Computed values

formula; symmetry; system; method; average volume per atom [Å3/atom]; measured
YRhC2; Amm2; -1% uniaxial strain along [010]; OFR2; 13.1; -
SrBaTeBr₂; P2/m; -; rVV10; 39.2; -
Hg₃AuCa; I4mm; -; r2SCAN+D3(BJ)-ATM; 24.4; -
Mg₂SiS₄; Fd-3m; -; PET-OMat-S (machine-learned potential); 19.1; -
Mg2TiO4; C2/m; -; optB88-vdW; 11.8; -
GaAlLaCaSi₂; C2/m; -; DFT (PBEsol); 21.6; -
AlCo₄Nb; F-43m; [001] axis strained uniaxially by -0.75%; DFT (PBEsol); 11.7; -
TlK₂CsCl₄; P2/m; biaxial ε_∥ = +0.8%, (001) plane; r2SCAN meta-GGA; 34.7; -
Au₂RbK; P4/mmm; -; r2SCAN+D3(BJ); 30.9; -
Cu₄ZrIn; F-43m; -; MS-PBEl; 14.5; -
AlIr₂ZrY; I-4m2; -; vdW-DF-cx; 19.6; -
TiAlSiN; P6₃mc; -; SCAN+rVV10; 12.0; -
CsCl-type PdLi; Pm-3m; -; DFT-LDA; 12.1; volume 13.19 Å³/atom (diffraction)
SrZnGaGe2; I-4m2; -; r2SCAN meta-GGA; 21.2; -
TiYPO; P4/nmm; -; rSCAN; 16.7; -
L12 Pt₃Zr; Pm-3m; biaxial ε_∥ = -0.75%, (001) plane; DFT (PBEsol); 15.8; unstrained Pt3Zr (Pm-3m): volume 15.88 Å³/atom (diffraction)
InGaV2O8; C2/m; -; DFT-LDA; 12.1; -
Zn₂HgMg₂Se₅; R3m; -; r2SCAN meta-GGA; 25.5; -
Ru₂SrSiGe; I4mm; -; AM05; 18.2; -
IrBaTe; P-6m2; -; N12; 27.8; -
heazlewoodite (trinickel disulfide); -; -; DFT-LDA; 12.5; volume 13.50 Å³/atom (diffraction)
InSiS₃; P-31m; biaxial ε_∥ = -0.5%, (0001) plane; PET-MAD-S 1.6+D3(BJ) (machine-learned potential); 21.4; -
ScGe2SbSe2S3; Cm; -; HSE12+SOC; 24.7; -
silicon dioxide; C2; -; Tersoff (force field); 15.9; SiO2 (P3121): volume 12.58 Å³/atom (diffraction)
Zn₂LaSb; P4/mmm; -; HSE06 hybrid DFT; 24.2; -
ZnMg₂C₃N₆; C2/m; at a pressure of 8 GPa; BEEF-vdW; 10.3; -
EuAgSeF; P4/nmm; +2% uniaxial strain along [110]; SOGGA; 18.6; unstrained EuAgSeF (P4/nmm): volume 19.89 Å³/atom (293 K, diffraction)
Cd₅LiPd₂; Cmmm; -; r2SCAN meta-GGA; 17.8; -
AlTa; P2₁3; -; r2SCAN meta-GGA; 17.1; -
RbTe; Pbam; -; r2SCAN meta-GGA; 40.3; -
Hf₄N; Cmmm; -; DFT (PBEsol); 18.1; -
Ga2Al4N5P; P3m1; -; revTPSS; 12.1; -